Crystal; Space group; System; Functional; Remark; Result; measured
LiLu2NbO6; #14; (010) plane strained biaxially by +0.8%; SevenNet-l3i5 (machine-learned potential); -; "strain energy 0.707 meV atom⁻¹; average in-plane stress (tensile positive) 1.157 GPa"; -
Ru2In3Pb; #53; -; r2SCAN+SOC; -; "DOS within ~0.4 eV of E_F 0.547 states/eV per atom; energy difference ΔE with respect to the Fmmm ordered configuration 2.662 meV atom⁻¹"; -
Nb2ZrSeTe5; #156; (0001) plane strained biaxially by +1.2%; MGGAC; -; DOS within ~0.2 eV of E_F 0.636 states/eV per atom; -
C40 TiSi2; #180; -; HSE06; -; atomic volume 13.9 A^3/atom; TiSi2 (Fddd): volume 14.14 Å³/atom (diffraction)
Cr2CoGe; #216; -; WC; doubtful; "DOS within ~0.2 eV of E_F 0.968 states/eV per atom; ⟨v_F⟩ 1.584 10⁵ m/s; spin polarization around the Fermi energy 86.59 %; largest atomic spin magnetic moment 1.563 Bohr magnetons"; -
Ru2PtMn; #47; -; PBEsol; -; heat of formation 0.03 eV atom⁻¹; -
NOClF4; I4cm; at 1 GPa; HSE06+D3; -; theoretical smallest direct gap 3.743 eV; -
Sc6S2Se2Te5; C2/m; -; LDA; -; theoretical smallest direct gap 0.656 eV; -
Sn2NbSe2Te4; #156; -; PBEsol+DMFT; -; theoretical bandgap energy 0.00 eV; -
KBrCl6; #12; -; r2SCAN; -; "d_min(Cl–first shell) 2.017 Å; d_max from Cl to its first coordination shell 2.401 Å"; -
Ca5Mn5O13; #83; -; PBEsol; not the ground state; heat of formation -2.33 eV atom⁻¹; -
Zr3TiBi4; P3m1; -; SevenNet-l3i5 (machine-learned potential); -; "Voigt–Reuss–Hill shear modulus 17.09 GPa; E_VRH 47.47 GPa; single-crystal elastic constant C11 77.24 GPa; single-crystal elastic constant C12 65.77 GPa; single-crystal elastic constant C13 69.20 GPa; single-crystal elastic constant C33 78.90 GPa"; -
Au4CoSn2S7; #5; -; PBEsol+DMFT; not the ground state; "largest paramagnetic-state d-shell local moment at long times 2.810 Bohr magnetons; maximum short-time (τ = 0) d-shell moment 2.856 Bohr magnetons"; -
MnNb4; #12; -; HSE06; -; DOS within ~0.2 eV of E_F 0.644 states/eV per atom; -
Na2UF8; #139; (001) plane strained biaxially by +2.4%; PBEsol; -; atomic volume 15.4 A^3/atom; -
Ti8AsP3Sb4; I4/mmm; -; PBEsol; -; atomic volume 18.4 A^3/atom; -